Simulation summary

At the r2SCAN level, Sr in Fm$\bar{3}$m shows a mean atomic volume of 56.8 Å³ per atom. In the lab, it shows a volume of 56.32 Å³/atom (diffraction).
At the r2SCAN level, Cr in Im$\bar{3}$m (at 8 GPa) shows a mean atomic volume of 10.9 Å³ per atom. Experimentally, Cr (Im-3m) at ambient pressure has a volume of 11.99 Å³/atom (diffraction).
At the PBEsol level, Ti in P6/mmm shows a mean atomic volume of 16.5 Å³ per atom. In experiments on Ti (P63/mmc), the volume is 17.66 Å³/atom (diffraction).
At the PET-OMAD-S (machine-learned potential) level, Cd$_2$MgSe$_3$ in P3m1 shows a mean atomic volume of 27.5 Å³ per atom.
At the PBEsol level, cristobalite-type BPO$_4$ (at 1.5 GPa) shows a mean atomic volume of 10.4 Å³ per atom. Measurements on BPO4 (I-4) at ambient pressure find a volume of 10.38 Å³/atom (diffraction).
At the Tersoff (force field) level, zinc-blende SiGe (-1.6% biaxial strain in the (001) plane) shows a mean atomic volume of 20.9 Å³ per atom.
According to PBEsol, Al$_2$GaNP$_2$ in P3m1 (-0.75% biaxial strain in the (0001) plane) has a mean atomic volume of 16.7 Å³ per atom.
At the LDA level, zinc-blende ZnSe shows a mean atomic volume of 21.4 Å³ per atom. In experiments on it, the volume is 22.76 Å³/atom (diffraction).
According to PBE, GaBAs$_2$ in P$\bar{4}$m2 has a mean atomic volume of 18.6 Å³ per atom.
At the MEAM (force field) level, 2H-SiC (at 4 GPa) shows a mean atomic volume of 10.2 Å³ per atom. Experiment gives SiC (P63mc) at ambient pressure a volume of 10.34 Å³/atom (diffraction).
According to PBEsol, gamma-AlTi (at 15 GPa) has a mean atomic volume of 14.2 Å³ per atom.
According to SCAN, L12 Ir$_3$Ta in Pm$\bar{3}$m has a mean atomic volume of 14.3 Å³ per atom. Experiment gives it a volume of 14.67 Å³/atom (diffraction).